First-principles data

According to r2SCAN, a neutral antimony-on-germanium antisite (Sb_Ge) (6-fold site) in GeBiSbTe4 (P2, no. 3) (supercell size: 28 atoms, reference: pure elements) has a defect formation energy of 0.10 eV.
According to LAK, CaTi2IrO8 (Cmmm, no. 65) has a density of states within about 0.4 eV of the Fermi level of 0.409 states/eV per atom.
According to r2SCAN, Sn2NiF6(10-10) surface (P-3, no. 147) (film thickness 10.1 Å) has a surface energy of 0.30 J/m2.
According to r2SCAN, WCo2Ni (I4/mmm, no. 139) has a lattice constant a of 3.611 Å, a lattice constant c of 7.001 Å, a density of 13.11 g/cm³, a mean distance to the nearest neighbour of 2.515 Å and a mean distance from W to its 12 nearest neighbours of 2.528 Å.
According to PET-OMat-S (machine-learned potential), Ru5CoAl6 (Cmmm, no. 65) has a volume of 13.3 Å³/atom.
At the HSEsol level, Ga2Ti2O7(010) surface (P21/c, no. 14) (film thickness 4.9 Å) (remark: doubtful: it includes the strain energy of another functional's geometry) shows a surface energy of 0.80 J/m2.
According to HSE06, the (010) surface of CsCl2 (C2/m) (11.8 Å film) has an ionization energy of 6.05 eV.
At the MACE-MPA-0 (machine-learned potential) level, ordered AlAs0.2Sb0.8 (Imm2, no. 44) shows an elastic Debye temperature of 275.2 K.
At the optB86b-vdW level, Sc2Cu4Al5Ga (Cmmm) (remark: doubtful: it includes the strain energy of another functional's geometry) shows an energy of mixing from ScCu2Al3 and ScCu2Ga3 in the P6/mmm structure of -6.274 meV/atom.
At the TPSS level, ordered Hf2Se0.5S0.5 (P-6m2, no. 187) shows a density of states within about 0.4 eV of the Fermi level of 0.461 states/eV per atom.
According to HSE06, the (010) surface of Sr2Ga2Ge (C2/m) (8.4 Å film) has a density of states within about 0.2 eV of the Fermi level of 0.460 states/eV per atom.
According to HSE12s, RbKSc2As2O (I4mm) has a theoretical band gap of 0.73 eV.
At the PET-MAD-S 1.6 (machine-learned potential) level, Mg4RhAu2Ag (R-3m, no. 166) shows a bulk modulus of 88 GPa.
At the PBEsol level, Pt6Ni5Al (C2/m, no. 12) shows a shortest distance between two atoms of 2.603 Å.
According to HISS, Y3PdCu2 (P4/mmm, no. 123) has a theoretical band gap of 0.00 eV.
According to r2SCAN+rVV10, a neutral missing yttrium atom (v_Y) in Y2Ni4ZnAs3 (P-4m2, no. 115) (periodic cell with 30 atoms) has a density of states within about 0.4 eV of the Fermi level of 0.564 states/eV per atom.
At the HSE06 level, a neutral missing lanthanum atom (v_La) in LaZnAl2Si (I4mm, no. 107) (periodic cell with 25 atoms) shows a density of states within about 0.4 eV of the Fermi level of 0.342 states/eV per atom.
According to PBEsol, Ti2TaRu3(100) surface (Cmmm, no. 65) (film thickness 8.7 Å) has a density of states within about 0.2 eV of the Fermi level of 0.738 states/eV per atom.
At the HSE06 level, CdHfF6(001) surface (Fm-3m, no. 225) (film thickness 12.6 Å) shows a theoretical smallest direct gap of 7.421 eV.
Measurements on Ga2Te5 (I4/m) find a smallest direct gap of 1.36 eV (film, optical absorption corrected for scattering). At the r2SCAN level, Lu substituting for Te (4-fold site) in Ga2Te5 (I4/m) (1 in 20) shows a theoretical widest gap near the Fermi level of 0.954 eV and a theoretical gap between filled and empty levels of 0.000 eV.
According to PBEsol, a substitutional arsenic impurity at the tellurium site (As_Te) (site 5 of 6) in Cd2ZnTe3 (Pm, no. 6) (1 out of 12) has a theoretical widest gap near the Fermi level of 0.706 eV and a theoretical gap between filled and empty levels of 0.000 eV.
At the WC level, Ta3Al2C (P4132, no. 213) (remark: doubtful: it includes the strain energy of another functional's geometry) shows an energy of formation of -0.50 eV/atom.
At the HSE06 level, a neutral missing carbon atom (v_C) (2-fold site) in calcium squarate (I41/amd, no. 141) (periodic cell with 36 atoms) shows a largest shift of a host atom of 0.801 Å.
According to HSE06, Si3Ge2C3 (C2, no. 5) has a theoretical band gap of 0.96 eV.
According to r2SCAN, a substitutional iridium impurity at the platinum site (Ir_Pt) in PtNiCu2Al6 (Cm, no. 8) (1 out of 4) has a substitution energy of -0.02 eV.
At the SOGGA level, a substitutional magnesium impurity at the aluminum site (Mg_Al) (site 2 of 4) in InAl4PAs4 (Imm2, no. 44) (1 out of 20) (remark: doubtful: it includes the strain energy of another functional's geometry) shows a substitution energy of 0.79 eV.
At the PBEsol+U level, a substitutional vanadium impurity at the zinc site in wolframite-type zinc molybdate (1 out of 4) shows a net spin moment of the cell of 3 μB and a largest spin moment on one atom of 2.364 μB.
At the HSE12s level, Al2InGa3As2Sb4 (C2, no. 5) shows a theoretical band gap of 0.00 eV.
According to r2SCAN, BeHg5Te6 (Cm, no. 8) has an energy of formation of -0.22 eV/atom.
According to optB88-vdW, a substitutional antimony impurity at the palladium site (Sb_Pd) (site 2 of 2) in Pd2Al (Pnma, no. 62) (1 out of 16) has a density of states within about 0.4 eV of the Fermi level of 0.274 states/eV per atom.
According to PBEsol, Cu3AsTe4 (Pmn21) has a density of states within about 0.4 eV of the Fermi level of 0.438 states/eV per atom, a shear modulus (Hill average) of 19.21 GPa, a Young's modulus (Hill average) of 52.10 GPa, a Poisson's ratio (Hill average) of 0.356, a longitudinal speed of sound in a polycrystal of 3.706 km/s and a transverse speed of sound in a polycrystal of 1.754 km/s.
According to HSE06, Zr2RuPd (P4/mmm, no. 123) (remark: doubtful: it includes the strain energy of another functional's geometry) has an energy of formation of -0.75 eV/atom.